formula; symmetry; experiment; functional; calculated VBM–CBM gap [eV]
Pb6B10O21; P-1; -; r2SCAN meta-GGA; 3.6
orthorhombic YPaS3; Pnma; -; r2SCAN meta-GGA; 0.0
monoclinic KCd3Cl7·4H2O; P21/m; -; HSE06 hybrid DFT; 5.0
K2BiPuO6; Fm-3m; -; HSE06 hybrid DFT; 1.9
beta-TeO2; Pbca; optical gap = 3.7 eV (optical absorption); GW (G0W0@r²SCAN); 3.8
hexagonal La3MnFeS7; P63; -; HSE06 hybrid DFT; 2.3
SrPd2AsP; I4/mmm; -; HSE06 hybrid DFT; 0.0
monoclinic CaPaBr6; C2/m; -; HSE06 hybrid DFT; 3.2